| Formula | Space group | Case | Functional | Result | experiment |
|---|---|---|---|---|---|
| TaTiSi | P31m, no. 157 | point defect Ge_Si (6-fold site), substituted fraction x = 1/9 | DFT-r2SCAN | lattice constant a 6.782 Å; lattice constant c 3.550 Å; mean distance from the doped site to its 6 nearest neighbours 2.494 Å; change in volume per atom 0.455 % | - |
| UNiB4 | I4/mmm | C substituting for B (3-fold site), 1 in 32 | DFT-PBEsol | lattice constant a 7.391 Å; lattice constant c 8.392 Å; mean distance from the doped site to its 3 nearest neighbours 1.642 Å; change in volume per atom -0.403 % | - |
| LiNbO3-type ZnSnO3 | R3c | Re substituting for Sn, 1 in 8 | DFT-r2SCAN | lattice constant a 5.265 Å; lattice constant c 13.99 Å; mean distance from the doped site to its 6 nearest neighbours 2.037 Å; change in volume per atom -0.388 % | - |
| GaZnMg | P6̄m2, no. 187 | - | DFT-r2SCAN | lattice constant a 4.308 Å; lattice constant c 3.249 Å; density 5.068 g/cm³; mean distance to the nearest neighbour 2.649 Å; shortest distance between two atoms 2.487 Å | - |
| InNaGe₂O₆ | C2/c, no. 15 | - | DFT-HSE06 | lattice constant a 10.29 Å; lattice constant b 9.215 Å; lattice constant c 5.635 Å | a = 10.222, b = 9.181, c = 5.593 Å (single crystal, 293 K, single-crystal X-ray diffraction, on the paper's own axes) |
| CoIrGe₂ | Fm3̄m, no. 225 | - | DFT-r2SCAN | lattice constant a 6.030 Å | - |
| Ga₄InZn₃Ca₂ | P4̄m2, no. 115 | - | DFT-r2SCAN | lattice constant a 4.231 Å; lattice constant c 11.10 Å | - |
| rock-salt cadmium telluride | Fm3̄m, no. 225 | - | DFT-r2SCAN | lattice constant a 6.087 Å; density 7.068 g/cm³; mean distance to the nearest neighbour 3.044 Å; mean distance from Cd to its 6 nearest neighbours 3.044 Å | CdTe (F-43m): density = 5.84 g/cm³ |
| Cu₂V₃ | I4/mmm, no. 139 | - | DFT-r2SCAN | lattice constant a 3.011 Å; lattice constant c 13.83 Å | - |
| Sb₂S₃ (antimony trisulfide) | P2₁/c, no. 14 | - | HSE06+D3 | lattice constant a 4.375 Å; lattice constant b 10.08 Å; lattice constant c 13.06 Å; density 4.143 g/cm³; mean distance to the nearest neighbour 2.449 Å; β of the conventional cell 109.1 ° | Sb2S3 (black, Pnma): density = 4.6 g/cm³ (298 K) |
| scrutinyite (PbO2) | - | Er substituting for Pb, 1 in 16 | DFT-PBEsol | lattice constant a 5.086 Å; lattice constant b 5.903 Å; lattice constant c 5.470 Å; mean distance from the doped site to its 6 nearest neighbours 2.185 Å; change in volume per atom -0.230 % | - |
| Al₃Ga₄InAs₈ | Pm, no. 6 | - | DFT-r2SCAN | lattice constant a 7.014 Å; lattice constant b 4.048 Å; lattice constant c 13.43 Å | - |
| Ru₆TaTi | P4/mmm, no. 123 | point defect Pd_Ru (next to 8 Ru and 4 Ti), substituted fraction x = 1/24 | DFT-r2SCAN | lattice constant a 3.843 Å; lattice constant c 7.766 Å; mean distance from the doped site to its 12 nearest neighbours 2.739 Å; change in volume per atom 0.266 % | - |
| Zn₂CdS₃ | Cc, no. 9 | - | DFT-r2SCAN | lattice constant a 6.785 Å; lattice constant b 11.81 Å; lattice constant c 6.759 Å; density 4.403 g/cm³; mean distance to the nearest neighbour 2.364 Å; β of the conventional cell 109.0 ° | - |
| LiCN (lithium cyanide) | Pnma, no. 62 | point defect Mg_Li, substituted fraction x = 1/16 | DFT-HSE06 | lattice constant a 8.692 Å; lattice constant b 3.708 Å; lattice constant c 6.598 Å; mean distance from the doped site to its 4 nearest neighbours 2.150 Å; change in volume per atom -0.506 % | - |
| Ni₄CoFe₃ | R3m, no. 160 | point defect Ga_Ni (site 4 of 4), 6.25% Ga doping | DFT-PBEsol | lattice constant a 2.470 Å; lattice constant c 48.89 Å; mean distance from the doped site to its 12 nearest neighbours 2.493 Å; change in volume per atom 2.153 % | - |